Formula; Space group; Case; Theory; Average volume per atom [Å3/atom]; observed
Sc7InN8; R-3m; -; DFT (PBE); 11.7; -
SrCa; P4/mmm; -; DFT (PBE); 48.3; -
GeSiO4; #5; -0.75% (001) biaxial strain; PET-OMat-S (machine-learned potential); 16.1; -
MnS2; Pnnm; -; SevenNet-l3i5 (machine-learned potential); 14.2; MnS2 (Pa-3): volume 18.76 Å³/atom (diffraction)
PbSn4Te5; I4/mmm; -; r2SCAN meta-GGA; 32.9; -
AlV; #187; -; PET-OMat-S (machine-learned potential); 14.6; -
GaAlN2; #156; -; BLYP; 11.6; -
GaInPSb; #156; -1% (0001) biaxial strain; DFT (PBEsol); 26.6; -
TiHfGe2; #38; -; PET-MAD-S 1.6 (machine-learned potential); 17.1; -
Cd2SeTe; #156; -; RPBE+D3+SOC; 32.5; -
B2 CdAu; -; -0.5% (110) biaxial strain; DFT (PBEsol); 18.2; unstrained CdAu (Pm-3m): volume 18.30 Å³/atom (diffraction)
cubic SnK2Cl6; -; -; PET-MAD-S 1.6 (machine-learned potential); 27.8; volume 27.45 Å³/atom (diffraction)
hexagonal close-packed Lu; -; -; r2SCAN meta-GGA; 29.2; volume 29.69 Å³/atom (diffraction)
CaIn; Pm-3m; -2% uniaxial strain along [111]; r2SCAN meta-GGA; 28.0; -
GaAl2InN3Sb; #1; -; SevenNet-l3i5 (machine-learned potential); 16.3; -
Ga3Ru; #136; -; r2SCAN meta-GGA; 17.6; volume 17.56 Å³/atom (diffraction)